First-principles data

cubic WIrTiAl [F-43m, #216] by OFR2 → net magnetization 0.32 μB/atom
monoclinic Ni₂NbPO₇ [Cm, #8] by GGA-PBEsol (remark: not the ground state) → net magnetization 0.36 μB/atom
orthorhombic FeAl [Imma, #74], biaxially strained by +2% in the (001) plane by LDA → net magnetization 0.90 μB/atom
MnFeSi8 [Cmmm] by AM05 → net magnetization 0.00 μB/atom
tetragonal FePd [I4₁/amd, #141], biaxially strained by +1% in the (001) plane by GGA-PBEsol → net magnetization 1.63 μB/atom; vs expt.: unstrained Fe0.5Pd0.5 (alloy, Fm-3m): saturation moment per atom 1.604 μB
monoclinic VSeBr [P2₁/m, #11], at 6 GPa by LDA → net magnetization 0.66 μB/atom
tetragonal Cr₂RuIr₅ [I4/mmm, #139] by r²SCAN (remark: doubtful) → net magnetization 0.27 μB/atom
tetragonal CrRh₂Sn [I4/mmm, #139], +2% uniaxial strain parallel to [110] by LDA → net magnetization 0.00 μB/atom